Simulation summary

HSE run on lithium gallium sulfide (P-3m1), +3% biaxial strain in the (0001) plane finished: computed smallest direct gap = 2.959 eV [lab value: unstrained LiGaS2 (Pna21): band gap = 4.15 eV]
RPBE run on IrCoSi4 (R-3m) (remark: doubtful: it includes the strain energy of another functional's geometry) finished: formation energy = -0.4 eV/atom
r²SCAN run on spinel CdY2Se4 finished: hole mass (harmonic mean over directions) = 0.420 m_e
GGA-PBE run on CsCl-type LaZn (Pm-3m), -1% biaxial strain in the (111) plane finished: lattice constant a = 3.743 Å, density = 6.467 g/cm³, mean distance to the nearest neighbour = 3.231 Å, shortest distance from Zn to its first shell of neighbours = 3.231 Å, longest distance from Zn to its first shell of neighbours = 3.275 Å, strain normal to the (111) plane = 0.535 % [lab value: unstrained LaZn (Pm-3m): a = 3.76 Å (diffraction)]
GGA-PBE run on In4P2AsSb (P-4m2), at 6 GPa finished: volume = 27 Å³/atom
PET-MAD-S 1.6+D3(BJ) (machine-learned potential) run on ordered MoS0.25Se1.75 (P3m1), -1% biaxial strain in the (0001) plane finished: energy relative to the unstrained cell = 2.462 meV/atom, mean in-plane stress, positive in tension = -1.986 GPa
rVV10 run on BiSbS3 (C2/m) finished: electron effective mass = 0.23 m_e
GGA-PBE run on LuPtSn (P-62m), +3% biaxial strain in the (0001) plane finished: density of states within about 0.2 eV of the Fermi level = 0.321 states/eV per atom, mean in-plane stress, positive in tension = 3.368 GPa
rVV10 run on BiPbAsI2 (P-6m2) finished: volume = 45 Å³/atom
GGA-PBEsol run on HfZrMo4N6 (C2/m) finished: volume = 11 Å³/atom
r²SCAN run on Zn2CrMnF10 (P2_1/c) finished: largest spin moment on one atom = 3.760 μB
GGA-PBEsol run on Pb2SnTiS6 (Amm2) finished: lattice constant a = 8.117 Å, lattice constant b = 7.290 Å, lattice constant c = 9.199 Å, density = 4.719 g/cm³, mean distance to the nearest neighbour = 2.412 Å, shortest distance from Ti to its first shell of neighbours = 2.215 Å
LDA run on GaAl3P3As (R3m), +2% uniaxial strain along [0001] finished: electron effective mass = 0.34 m_e
GLLB-SC run on pyrochlore silver tantalate (Fd-3m), -1.2% biaxial strain in the (110) plane finished: computed smallest direct gap = 3.084 eV
GGA-PBEsol run on TiSiC2 (P3m1), -0.5% biaxial strain in the (11-20) plane finished: hole mass (harmonic mean over directions) = 0.594 m_e, energy relative to the unstrained cell = 0.844 meV/atom, mean in-plane stress, positive in tension = -1.873 GPa
GGA-PBEsol run on HfZrTi2N4 (Pmmm), +1.6% biaxial strain in the (010) plane, other dimensions held finished: density of states within about 0.2 eV of the Fermi level = 0.409 states/eV per atom, energy relative to the unstrained cell = 11.93 meV/atom, mean in-plane stress, positive in tension = 10.40 GPa
LDA run on Ni8CN (Fm-3m) finished: density of states within about 0.2 eV of the Fermi level = 1.636 states/eV per atom, spin polarisation near the Fermi level = -37.17 %, largest spin moment on one atom = 0.621 μB
MACE-MPA-0 (machine-learned potential) run on monoclinic HfO2 (P21/c) finished: lowest optical phonon at the zone centre (negative if imaginary) = 96.15 cm⁻¹
GGA-PBE run on RuCu (P-6m2) finished: computed band gap = 0.0 eV
PBE+D3(BJ) run on SbGaSe2Te (Cm), -1% biaxial strain in the (100) plane finished: density of states within about 0.2 eV of the Fermi level = 0.333 states/eV per atom, energy relative to the unstrained cell = 1.306 meV/atom, mean in-plane stress, positive in tension = -0.783 GPa
MACE-MPA-0 (machine-learned potential) run on ordered Ta0.25Nb0.75C (P-6m2) (remark: without LO-TO splitting) finished: highest zone-center phonon = 511 cm-1
MACE-MPA-0 (machine-learned potential) run on RuIr2NbO8 (Cmmm) finished: shear modulus (Hill average) = 63.84 GPa, Young's modulus (Hill average) = 175.8 GPa, Poisson's ratio (Hill average) = 0.377, longitudinal speed of sound in a polycrystal = 6.135 km/s, transverse speed of sound in a polycrystal = 2.729 km/s, elastic Debye temperature = 407.3 K
HSE06@PBE run on Be3Zn3S4Se2 (Cm), +1% uniaxial strain along [001] finished: computed smallest direct gap = 3.908 eV
GGA-PBEsol run on ZnIn2PbO6 (P-6m2) finished: density of states within about 0.2 eV of the Fermi level = 0.234 states/eV per atom
LDA run on AgCrP2Se6, 2D sheet, +3.6% uniaxial strain in its plane, at right angles to a shortest lattice vector finished: computed band gap = 0.8 eV
PET-OMat-S (machine-learned potential) run on Ti2MoVSi4 (Pmm2) finished: formation energy = -0.4 eV/atom
PET-OMat-S (machine-learned potential) run on NbWTi2O8 (Cm) (remark: doubtful: it relaxed to a cell whose proportions differ from the given one's by over 8%) finished: lowest optical phonon at the zone centre (negative if imaginary) = 82.66 cm⁻¹
PBE+D3(BJ) run on gold dioxide (Cmcm), +0.8% uniaxial strain along [100] finished: lattice constant a = 3.066 Å, lattice constant b = 10.66 Å, lattice constant c = 5.104 Å, density = 9.120 g/cm³, mean distance to the nearest neighbour = 1.990 Å, shortest distance from O to its first shell of neighbours = 1.989 Å
PET-OMat-S (machine-learned potential) run on ordered Mg0.2Zn0.8O (P3m1), +1% uniaxial strain along [1-100] finished: energy relative to the unstrained cell = 0.483 meV/atom, uniaxial stress, positive in tension = 1.262 GPa
MACE-MPA-0 (machine-learned potential) run on CoAg3 (Pmmm) finished: lowest optical phonon at the zone centre (negative if imaginary) = 73.82 cm⁻¹
GGA-PBEsol run on In3ScN4 (P3m1) finished: elastic constant C13 = 97.76 GPa, elastic constant C33 = 193.7 GPa, elastic constant C44 = 47.83 GPa, Poisson's ratio (Hill average) = 0.336, longitudinal speed of sound in a polycrystal = 5.816 km/s, transverse speed of sound in a polycrystal = 2.891 km/s
GGA-PBE run on BaSc2NbO6 (R32) finished: volume = 14 Å³/atom